Calculated properties

MgAgAlSe$_3$ in Cm, uniaxially strained by -2% along [010] / HSE06 / electron band mass 0.18 m0
CrPt2In in P4/mmm, -1.2% biaxial strain in the (001) plane / HSE06 (remark: doubtful: the cells may be in different spin or electronic states, so their differences needn't come from the stated change) / magnetic moment 0.00 Bohr magnetons per atom
AsSI in P-1 / rVV10 / incompressibility 16 GPa
aluminium monosulfide (AlS) in Pnnm / r2SCAN / orientationally averaged effective hole mass (harmonic average) 0.988 m0 / G$_{VRH}$ 20.30 GPa / VRH Young's modulus 51.86 GPa / ν$_H$ 0.277 / polycrystalline longitudinal elastic wave velocity v$_l$ 5.587 km s⁻¹
SrB$_2$PbO$_6$ in R$\bar{3}$ / MACE-MPA-0 (machine-learned potential) / incompressibility 92 GPa
Fe3TlGe2 in P6/mmm / PET-OMat-S (machine-learned potential) (remark: not the ground state) / incompressibility 110 GPa
Al$_5$NAs$_3$Sb in Cm / PBEsol / mass per unit volume 3.763 g/cc / average nearest-neighbor distance 2.286 Å / a 7.175 Å / unit-cell parameter b 3.796 Å / lattice constant c 16.08 Å / β (conventional cell) 93.17 degrees
C$_6$H$_4$Br$_2$O$_2$Se in Pc, under an applied pressure of 2 GPa / r²SCAN+D3(BJ) / calculated E$_g$ 3.04 eV
Pd2CuSn4 in R-3m, +2% biaxial strain in the (11-20) plane / PBEsol / volume 20.7 A^3/atom
Au$_2$PdAg in Fm$\bar{3}$m / r2SCAN / ΔE$_f$ -0.09 eV per atom
Ti7Bi in I4/mmm, -3% biaxial strain in the (110) plane / r2SCAN / electronic density of states near the Fermi level (within about 0.2 eV) 1.193 states/eV per atom / strain energy E$_s$ 28.70 meV per atom / average in-plane stress (tensile positive) -8.121 GPa
Pt2Pd2Co5 in C2/m / PBEsol / magnetic moment 1.16 Bohr magnetons per atom
C$_{32}$H$_{34}$N$_2$O$_2$S$_2$ in P$\bar{1}$ / r²SCAN+D3(BJ) / ΔE$_f$ -0.15 eV per atom
C6H4F8N2O6 in P-1, -0.5% uniaxial strain along [100] / r²SCAN+rVV10 / volume 10.1 A^3/atom [experimental value: unstrained C6H4F8N2O6 (P-1): volume = 11.69 Å³/atom (293 K, diffraction)]
ScTaPt$_4$Ga$_2$ in P$\bar{6}$m2 / LDA / electronic density of states near the Fermi level (within about 0.2 eV) 0.461 states/eV per atom
AuCl3 in P21/c / mBJ / median energy of optical excitations 4.923 eV
CoPt$_3$Ni$_3$ in Imm2 / HSE06 (remark: doubtful: it includes the strain energy of another functional's geometry) / ΔE$_f$ -0.26 eV per atom
As$_4$Se$_5$ in P2$_1$/m / HSE06+D3 / calculated E$_g$ 2.12 eV
InNbPt$_2$ in P4/mmm / PET-OMAD-S (machine-learned potential) / volume 16.7 A^3/atom
FeMnCo2Ni8 in P-31m / HSE06 / calculated E$_g$ 0.00 eV
PdNi$_3$ in Imm2, NM calculation / r2SCAN (remark: doubtful: it includes the strain energy of another functional's geometry) / relative energy E$_{rel}$ (FM-initialized state taken as zero) 133.3 meV per Ni atom
CaCu in P6$_3$/mmc, at the lattice parameters of SrCu / PBEsol+SOC / calculated E$_g$ 0.00 eV
Sc₂CuAgTe₄ in Ima2 / HSE06 / mass per unit volume 6.166 g/cc / average nearest-neighbor distance 2.767 Å / a 9.608 Å / unit-cell parameter b 9.627 Å / lattice constant c 8.988 Å / ⟨d$_{NN}$⟩ (Cu site, 4-fold coordination) 2.697 Å
RuInO$_4$ in P2$_1$/c, +1.5% (001) biaxial strain / r2SCAN / a 5.770 Å / unit-cell parameter b 4.829 Å / lattice constant c 5.550 Å / mass per unit volume 6.444 g/cc / average nearest-neighbor distance 1.972 Å / shortest center-to-vertex distance in the O coordination polyhedron 1.924 Å
Sc$_5$GeSeS$_4$ in C2/m / PBEsol / volume 19.5 A^3/atom
AuRh7 in Fm-3m / HSE06 / electronic density of states near the Fermi level (within about 0.2 eV) 1.077 states/eV per atom
In7As4Sb3 in R3 / SevenNet-l3i5 (machine-learned potential) / G$_{VRH}$ 16.65 GPa / VRH Young's modulus 44.11 GPa / C11 66.09 GPa / C12 31.01 GPa / C13 28.40 GPa / C33 68.43 GPa
alpha-Ga2O3 in R-3c, +2.25% shear strain between [0001] and [11-20] / PBEsol / calculated E$_g$ (direct) 2.919 eV [experimental value: unstrained Ga2O3 (α (corundum), R-3c): smallest direct gap = 5.3 eV]
SnGeS2Se2 in Cm / HSE06+D3 (remark: doubtful) / electron band mass 0.40 m0
ordered CdSe$_{0.5}$Te$_{0.5}$ in Pmmn / HSE06 (remark: doubtful: it includes the strain energy of another functional's geometry) / ΔE$_f$ -0.47 eV per atom
Nb$_4$Mo$_3$Ru in Pmmm, ε$_{biax}$ = +2% in the (001) plane, all other strains zero / r²SCAN-L / electronic density of states near the Fermi level (within about 0.2 eV) 0.624 states/eV per atom
NbMo$_3$S$_2$Se$_6$ in P3m1 / GFN1-xTB (tight binding) (remark: doubtful: it relaxed to a cell whose proportions differ from the given one's by over 8%) / volume 18.8 A^3/atom